DFT (PBEsol) gives CoPdNi2Ge4 (cobalt palladium nickel germanide) (space group Pm) a D(E) averaged from about 0.2 eV below to about 0.2 eV above EF of 0.317 states/eV per atom.

DFT (PBEsol) predicts that NaCuHfN2 (sodium copper hafnium nitride) (space group P-4m2) (remark: doubtful) has an elastic stiffness coefficient c11 of 192.2 GPa and an elastic stiffness coefficient c12 of 104.7 GPa.

PBE+U+D3(BJ)-ATM gives MgZnO2 (space group R-3m) (-0.75% uniaxial strain along [0001]) an average volume per atom of 9.6 A^3/atom.

DFT (PBEsol) predicts that Zn2SiGeN4 (space group Pc) (-1% (001) biaxial strain) has a lattice parameter a of 5.058 Å, a unit-cell parameter b of 5.289 Å, a lattice parameter c of 8.126 Å, a calculated density of 5.603 g/cm^3, a mean nearest-neighbour (NN) spacing of 1.826 Å and a distance from zinc to the closest atom in its first coordination shell of 2.008 Å.

DFT (PBEsol) predicts that Mn3Fe5 (space group Cmm2) (at 12 GPa) has a D(E) averaged from about 0.2 eV below to about 0.2 eV above EF of 1.308 states/eV per atom, a spin polarization near EF of 38.74 % and a highest spin magnetic moment among all atomic sites of 2.048 Bohr magnetons.

DFT (PBE) predicts that westerveldite (iron monoarsenide) has a calculated band gap Eg of 0.00 eV. In experiments on it, the band gap is 0 eV (metallic, no gap).

SevenNet-0 (machine-learned potential) predicts that Hf3Ti2N5 (hafnium titanium nitride) (space group R-3m) has an average volume per atom of 10.9 A^3/atom.

PET-OMAD-S (machine-learned potential) gives BaAu5 intermetallic (space group P6/mmm) an average volume per atom of 21.4 A^3/atom. Experiment gives it a volume of 21.23 Å³/atom (diffraction).

DFT (PBE) predicts that cubic BaF2 (space group Fm-3m) has a calculated density of 4.720 g/cm^3, a mean nearest-neighbour (NN) spacing of 2.716 Å, a lattice parameter a of 6.272 Å and an average Ba-site bond length (8 nearest neighbors) of 2.716 Å. In the lab, it shows a density of 4.83 g/cm³ (fluorite) and a = 6.2 Å (cubic, 300 K).

DFT-LDA gives HfZr intermetallic (space group Pm-3m) an average volume per atom of 20.8 A^3/atom.

PBE+D3(BJ) gives BeBrCl (space group Ima2) (-2% strain applied along the [001] axis) an average volume per atom of 24.2 A^3/atom.

MS2 gives TaNbC2 (space group R-3m) (-1.5% biaxial strain in the (0001) plane, other dimensions held) a D(E) averaged from about 0.2 eV below to about 0.2 eV above EF of 0.308 states/eV per atom and a Fermi velocity averaged over the Fermi surface of 8.081 10⁵ m/s.